TiW7 (space group P4/mmm), (112) surface by r2SCAN meta-GGA → vacuum work function 4.81 eV
KFePtO<sub>4</sub> (space group P2<sub>1</sub>/m) by r2SCAN+U → crystal density 5.78 g/cc, energy relative to competing phases -16 meV atom⁻¹
germanium disulfide (space group I-42d) by HSE06 hybrid DFT → cell volume per atom 24.7 Å3/atom [lab value: volume = 22.88 Å³/atom (diffraction)]
AuBSe2 (space group I-42d) by r2SCAN+rVV10 → formation energy 0.04 eV per atom